Simulation summary

Calculations on Lu in P63/mmc, hexagonal with LDA yield a density of states within about 0.2 eV of the Fermi level of 1.583 states/eV per atom and a mean Fermi velocity of 3.100 10⁵ m/s.
Calculations on Ti3HfO8 in C2/m, monoclinic (+0.75% shear deformation between [100] and [010]) with CHGNet 0.3.0 (machine-learned potential) yield an energy relative to the unstrained cell of 0.171 meV/atom and a shear stress of 0.646 GPa.
With PBE, we obtain for GaRuBi2O6 in P4/mmm, tetragonal (at 8 gigapascals) a density of states within about 0.2 eV of the Fermi level of 0.343 states/eV per atom, a spin polarisation near the Fermi level of -16.25 % and a largest spin moment on one atom of 0.558 μB.
With PET-OMat-S (machine-learned potential), we obtain for AlNbTiC in P-3m1, trigonal (-1.2% strain applied along the [1-100] axis) an energy relative to the unstrained cell of 1.745 meV/atom and a uniaxial stress, positive in tension of -3.231 GPa.
Calculations on In5P3As2 in Cm, monoclinic (-1.5% strain applied along the [001] axis) with mBJ yield a calculated smallest direct gap of 1.095 eV. Experimentally, In5P3As2 (alloy, F-43m) has a band gap of 0.93 eV (film, 4 K, photoluminescence).
Calculations on CuZnO2 in P-4m2 with LDA (remark: doubtful) yield a lattice constant c of 8.800 Å.
Calculations on Bi2Pb2Te5 in Cm, monoclinic with r2SCAN (remark: doubtful: the gap is so narrow that the bands may be inverted) yield an electron effective mass of 0.11 m_e.
With PBE, we obtain for Co5Ru3 in Pmm2, orthorhombic (keeping the Fe3Co5 lattice) a magnetic moment of 0.82 μB/atom.
Calculations on Pt2Ti2GeSi in Pmn21, orthorhombic (+1% strain along [010], no Poisson relaxation) with PBEsol yield a calculated band gap of 0.00 eV.
With r²SCAN+rVV10, we obtain for In2NI in P-6m2 a formation energy of 0.03 eV/atom.
Calculations on VCrTe4 in P2/m, monoclinic with rev-vdW-DF2 yield a formation energy of -0.21 eV/atom.
Calculations on TiHfO4 in P-4m2, tetragonal (keeping the HfZrO4 lattice) with GW (G₀W₀@PBE) yield a calculated band gap of 3.50 eV. As measured, TiHfO4 (orthorhombic, Pbcn) has an optical gap of 3.42 eV (film, as deposited, indirect allowed transition, XPS Hf:Ti 0.48:0.52, optical absorption).